Calculated properties

MnFeAsCl (P3m1), at 4 GPa
functional: DFT (PBEsol)
volume: 15 Å³ per atom

Cu3Au-type PtNi3
functional: PW91
density of states within about 0.2 eV of the Fermi level: 1.619 states/eV per atom
mean Fermi velocity: 2.538 10⁵ m/s
spin polarisation near the Fermi level: -66.82 %
largest spin moment on one atom: 0.739 μB

VO2 (I41/amd)
functional: MS2
remark: doubtful: it includes the strain energy of another functional's geometry
energy relative to the I4/mmm structure: 13.82 meV/atom

PtNiAl4 intermetallic (I422)
functional: RPBE
bulk modulus: 125 GPa

hafnium molybdenum zirconium telluride HfMoZr2Te8, nanosheet
functional: DFT (PBE)
remark: doubtful
density of states within about 0.2 eV of the Fermi level: 0.515 states/eV per atom

Ga4SeS3, sheet, +1.6% uniaxial strain in its plane, at right angles to a shortest lattice vector
functional: DFT (r2SCAN)
mean electron effective mass: 0.21 electron masses

cubic sodium selenoantimonate
functional: DFT (r2SCAN)
computed band gap: 1.4 eV

AgBiSe2 (P3m1)
functional: DFT (PBE)
computed band gap: 1.1 eV
experiment: AgBiSe2 (P-3m1): band gap 0.6 eV (at an unstated temperature)

GaSe (P-6m2)
functional: PET-OMAD-S+D3(BJ) (machine-learned potential)
bulk modulus: 39 GPa
experiment: bulk modulus 35.5 GPa (synchrotron X-ray diffraction in a diamond anvil cell)

copper(II) selenide (P4/nmm)
functional: PET-MAD-S 1.6 (machine-learned potential)
remark: doubtful: it includes the strain energy of another functional's geometry
formation energy: -0.1 eV per atom
experiment: CuSe (P63/mmc): formation enthalpy -0.205 eV per atom (at 298 K, by calorimetry)

AuInSSe (P3m1)
functional: r2SCAN+D3(BJ)
remark: doubtful: the k-mesh, or the interpolation on it, may be too coarse
density of states within about 0.2 eV of the Fermi level: 0.204 states/eV per atom

WMoS2Se2 (P-6m2), -4.5% biaxial strain in the (0001) plane
functional: GFN1-xTB (tight binding)
computed band gap: 1.0 eV
experiment: WMoS2Se2 (alloy, P63/mmc): optical gap 1.74 eV (nanostructure, UV-Vis absorbance)

molybdenum arsenide Mo5As4 (I4/m)
functional: DFT (PBE)
density of states within about 0.2 eV of the Fermi level: 0.460 states/eV per atom

cubic strontium stannate, at 10 GPa
functional: DFT (PBEsol)
remark: doubtful
hole mass (harmonic mean over directions): 0.955 m_e

PbZrO3 (P4mm), -2% biaxial strain in the (001) plane
functional: DFT (PBEsol)
computed smallest direct gap: 2.759 eV

Ga7P6As (Imm2)
functional: DFT (PBE)
mean electron effective mass: 0.09 electron masses

ordered W0.5Mo0.5O3 (P21/m), -0.5% biaxial strain in the (001) plane
functional: DFT (PBEsol)
energy relative to the unstrained cell: 0.626 meV/atom
mean in-plane stress, positive in tension: -1.171 GPa

NiAs-type MgS (P63/mmc)
functional: AM05
formation energy: -1.4 eV per atom
experiment: MgS (rock salt, Fm-3m): formation enthalpy -346 kJ/mol

ZnCu2 intermetallic (I4/mmm), +2% biaxial strain in the (001) plane
functional: PET-MAD-S 1.6 (machine-learned potential)
lowest optical phonon at the zone centre (negative if imaginary): 188.7 cm⁻¹

B4As3Sb (Cm), -3% biaxial strain in the (001) plane
functional: DFT (PBEsol)
lowest optical phonon at the zone centre (negative if imaginary): 107.9 cm⁻¹

Nb4Mn5Fe3 intermetallic (Amm2)
functional: DFT (PBE)
net magnetic moment: 0.0 μB per atom

lead bismuth tantalum oxide Pb2BiTaO6 (Amm2), +2.25% shear strain between [001] and [100]
functional: DFT (PBEsol)
mean electron effective mass: 0.53 electron masses

ZnGeBr6, sheet
functional: DFT (r2SCAN)
electron affinity: 5.4 eV

B2NP (R3m)
functional: DFT (PBEsol)
bulk modulus: 223 GPa

ordered TiGaSn0.5Ge0.5 (P4mm), -1% uniaxial strain along [110]
functional: DFT-LDA
density of states within about 0.2 eV of the Fermi level: 0.634 states/eV per atom

lithium bismuth sulfide Li3BiS3 (R3c), at 15 GPa
functional: HSE03
computed band gap: 2.3 eV

zinc-blende cobalt mononitride, -2.4% uniaxial strain along [111]
functional: DFT-LDA
density of states within about 0.2 eV of the Fermi level: 0.688 states/eV per atom
mean Fermi velocity: 5.096 10⁵ m/s
energy relative to the unstrained cell: 3.277 meV/atom
uniaxial stress, positive in tension: -4.746 GPa

zirconium molybdenum sulfide ZrMoS4 (P-6m2)
functional: r2SCAN+rVV10
remark: without LO-TO splitting
highest zone-center phonon frequency: 431 cm⁻¹

ordered Rb1.5Na0.5NiF4 (P-3m1)
functional: DFT (r2SCAN)
largest spin moment on one atom: 1.740 μB

TiNbRu4Al2 (R-3m)
functional: DFT (PBE)
volume: 14 Å³ per atom

NbWMo2Ge8 (Pmmm), +1% uniaxial strain along [100]
functional: MACE-MPA-0 (machine-learned potential)
volume: 16 Å³ per atom

Ti4Nb3Al9 intermetallic (P4/mmm), -3% biaxial strain in the (001) plane
functional: DFT (PBE)
density of states within about 0.4 eV of the Fermi level: 0.627 states/eV per atom